First-principles data

- defect chalcopyrite cadmium selenogallate: GGA-PBEsol ρ_calc 5.330 g cm⁻³, average distance from each atom to its closest neighbor 2.453 Å, a 5.728 Å, lattice constant c 10.78 Å, ⟨dNN⟩ (Cd site, 4-fold coordination) 2.637 Å; vs expt.: density = 5.32 g/cm³ (defect chalcopyrite), a = 5.743, c = 10.73 Å (defect chalcopyrite, 298 K)
- MoO3 (molybdic anhydride), 2D sheet: HSE06@PBE computed minimum direct energy gap 4.163 eV
- BiSbS3 (C2), +2% biaxial strain in the (001) plane: GGA-PBEsol computed minimum direct energy gap 1.229 eV
- monoclinic hafnium(IV) oxide: SevenNet-l3i5 (machine-learned potential) atomic volume 11.7 A^3/atom; vs expt.: volume = 11.53 Å³/atom (diffraction)
- ordered AlTe0.25Se0.25S0.5 (P3m1, No. 156), at 1.5 GPa: PET-OMAD-S+D3(BJ) (machine-learned potential) softest optical mode frequency at q = 0 (negative if unstable) 34.06 cm⁻¹
- ordered Hf0.5Zr0.5O2 (I4_1/a, No. 88): PET-OMAD-S (machine-learned potential) ΔE relative to Pban -0.090 meV atom⁻¹
- Sn2Sb2O7 (P2_1/c, No. 14): GGA-PBE computed minimum direct energy gap 1.541 eV
- CaCdPF (P4/nmm, No. 129): GGA-PBE softest optical mode frequency at q = 0 (negative if unstable) 50.25 cm⁻¹